Simulation summary

Formula  Space group  System  lab value  Theory  Remark  Result
Cs6BiSbSe6  R3m  -  -  GGA-PBEsol  without LO-TO splitting  highest optical phonon frequency at Γ 217 1/cm
MgCuP  P4/nmm  -  -  r²SCAN  -  electron effective mass m* 0.47 mₑ
TiWRu3Co3  #115  under biaxial strain of +1% in the (100) plane  -  r²SCAN  -  lattice parameter c 7.464 Å; ρ 11.53 g/cm^3; ⟨dNN⟩ 2.571 Å; minimum first-shell coordination distance d_min of Ti 2.621 Å; maximum first-shell bond length around titanium 2.716 Å; strain along the (100) plane normal -1.258 %
Hg3Be5S7Se  #156  -  -  HSE06  -  calculated lowest direct band-gap energy E_dir 1.329 eV
IFCl2  #2  -  -  HISS+SOC  -  electron effective mass m* 0.86 mₑ
Cu2SiSe3  P21/c  -  -  M11  doubtful: the k-points may have missed a band edge, or a crossing of bands  calculated band gap 6.50 eV
Cr3Si-type trimolybdenum silicide  -  uniaxial strain ε = -3% along [001]  -  optB88-vdW  doubtful  DOS within ~0.2 eV of EF 0.503 states/eV per atom
AuVF6  #148  uniaxial strain ε = +2% along [0001]  -  GW (G₀W₀@PBEsol)  -  calculated lowest direct band-gap energy E_dir 2.618 eV
φ-AgIn2  I4/mcm  +0.5% uniaxial strain along [110]  unstrained AgIn2 (I4/mcm): a = 6.881, c = 5.62 Å (X-ray diffraction)  r²SCAN  doubtful: the k-mesh, or the interpolation on it, may be too coarse  a-axis length 6.854 Å; lattice parameter c 5.734 Å; mean lateral strain ε_lat -0.237 %
V4CdO10  #38  under uniaxial strain of +1.5% in the [001] direction, other dimensions fixed  -  HSE06  -  largest local magnetic moment (spin contribution) 0.778 Bohr magnetons
LiUO3  #167  -  -  GGA-PBEsol  -  a-axis length 5.424 Å; lattice parameter c 14.94 Å; ρ 7.666 g/cm^3; ⟨dNN⟩ 1.977 Å
Ba2CaTaO6  #12  under biaxial strain of -1% in the (001) plane  -  MS1  -  DOS within ~0.2 eV of EF 0.936 states/eV per atom; ΔE vs. the undeformed cell 1.755 meV/atom; mean in-plane stress (negative in compression) -1.674 GPa
BeTiIrAl  #216  -  -  PBEsol+DMFT  -  maximum dynamically screened moment of a d shell in the paramagnetic state 0.000 Bohr magnetons; maximum short-time (τ = 0) d-shell moment 1.611 Bohr magnetons
WMo2Se2Te4  P-6m2  -  -  LDA  -  calculated lowest direct band-gap energy E_dir 0.495 eV
dicobalt boride  #140  magnetic ordering: ferromagnetic  -  N12  -  formation energy -0.37 eV/atom
HfTiZr2Se8  #5  in the HfTiZr2S8 lattice  -  rev-vdW-DF2  -  DOS within ~0.4 eV of EF 0.246 states/eV per atom
PbRuO3  #194  -  -  HSE06  -  calculated band gap 0.00 eV
TiFe6Ge6  Immm  -  TiFe6Ge6 (P6/mmm): ordered moment = 1.68 μB (for Fe, 2 K, powder neutron diffraction)  r²SCAN  -  DOS within ~0.4 eV of EF 0.478 states/eV per atom; near-EF spin polarization -20.69 %; largest local magnetic moment (spin contribution) 2.467 Bohr magnetons
SrBi2O6  P-31m  +3% uniaxial strain along [11-20], other dimensions held  -  DD-r2SCANH  -  calculated lowest direct band-gap energy E_dir 3.286 eV; median energy of optical excitations 9.149 eV
LaCrCl2F4  #139  under biaxial strain of +2% in the (001) plane  -  r2SCAN+rVV10  -  net spin moment 0.38 μB per atom
2H-tungsten(IV) selenide  -  +2.25% shear, axes [1-100] and [11-20]  WSe2 (2H (Bernal-stacked) bilayer, P63/mmc): hole mass = 0.38 m_e (few layers, 2 layers, scanning SET compressibility)  r2SCAN+rVV10  -  hole effective mass (harmonic mean over directions) 0.828 mₑ; median energy of optical excitations 4.353 eV; ΔE vs. the undeformed cell 2.607 meV/atom; shear stress τ 1.787 GPa
FeCo2Ni  #119  -  -  EAM (force field)  -  volume 11.2 Å³/atom
Zn4InAlO7  #194  uniaxial strain ε = -1.6% along [1-100]  unstrained Zn4InAlO7 ((1,4)-type, P63/mmc): a = 3.277, c = 32.72 Å  r²SCAN  -  a-axis length 3.217 Å; lattice parameter c 32.94 Å; ρ 5.730 g/cm^3; ⟨dNN⟩ 1.952 Å; minimum first-shell coordination distance d_min of Zn 1.961 Å; maximum first-shell bond length around zinc 1.984 Å
NaGaPH  #186  -  -  HSE06  -  calculated band gap 2.83 eV